| formula | space group | case | observed | method | remark | E_vac − E_VBM [eV] |
|---|---|---|---|---|---|---|
| PtSSe | - | sheet | - | LDA+SOC | doubtful | 5.7 |
| Ta2O5 | Cmmm, #65 | (010) facet, 13.1 Å slab | - | r2SCAN | - | 5.9 |
| CuPt-ordered GaP0.5As0.5 | - | (11-20) facet, 5.9 Å slab | - | PBEsol | - | 5.2 |
| MoSeTe | R3m, #160 | sheet, N = 2 layers | - | optB86b-vdW | doubtful | 5.6 |
| GeSb2Te4 | R3m, #160 | sheet, 1 layer thick | - | r²SCAN+rVV10 | doubtful | 5.2 |
| ferruccite (NaBF4) | Cmcm | (001) surface, 10.4 Å film | - | r2SCAN | - | 9.8 |
| CdMgCl4 | C2/m | sheet, 1 layer | - | PBE0 | - | 9.3 |
| InS | P6_3/mmc, #194 | sheet, N = 2 layers | - | PBE0@PBE | - | 6.9 |
| ordered Cd0.5Hg0.5Se | P3m1, #156 | (11-20) facet, 6.6 Å slab | - | PBE | - | 5.7 |
| HfGeO4 | Cmmm, #65 | (100) facet, 13.2 Å slab | - | HSE06@PBE | - | 9.2 |
| ordered Mg0.5Zn0.5O | P3m1, #156 | (11-20) facet, 9.9 Å slab | - | PBEsol | - | 5.9 |
| NaCl-type NaH | - | (110) facet, 11.9 Å slab | - | r2SCAN | - | 4.3 |
| 3R-MoS2 | - | sheet, N = 2 layers | MoS2 (2H monolayer, P63/mmc): ionisation energy = 6.02 eV (monolayer, UPS) | r²SCAN+rVV10 | doubtful | 5.6 |
| Hg2MgSeTe2 | I-4m2, #119 | (100) facet, 6.9 Å slab | - | rSCAN | - | 5.5 |
| Al2CTe | R3m | (11-20) surface, 3.6 Å film | - | HSE06 | - | 5.5 |
| Al6P3Sb2As | C2, #5 | (100) facet, 18.4 Å slab | - | PBEsol | - | 5.2 |
| PtAsF | P3m1, #156 | sheet, N = 2 layers | - | HSE06@PBE | doubtful | 5.0 |
| 4H-CdI2 | P63mc | sheet, 3 layers | - | LDA | - | 6.3 |
| zincblende Sn0.5Ge0.5 | - | (110) facet, H-terminated 4.4 Å slab | - | r²SCAN+rVV10 | - | 5.1 |
| beta-H2CdO2 | - | sheet, N = 4 layers | - | r²SCAN+D3(BJ) | - | 4.5 |
| SnS | Pnma | (010) surface, 8.0 Å film | SnS (Pnma): ionisation energy = 4.71 eV (single crystal, 300 K, XPS) | HSE03 | - | 5.4 |
| Al2GaP2As | P3m1, #156 | (11-20) facet, 3.9 Å slab | - | PBE | - | 5.7 |
| In2GaSe3 | Cm | sheet, 1 layer | - | LDA | doubtful | 5.9 |
| CdCl2 | Pnnm, #58 | (001) facet, 7.8 Å slab | - | rSCAN | - | 8.1 |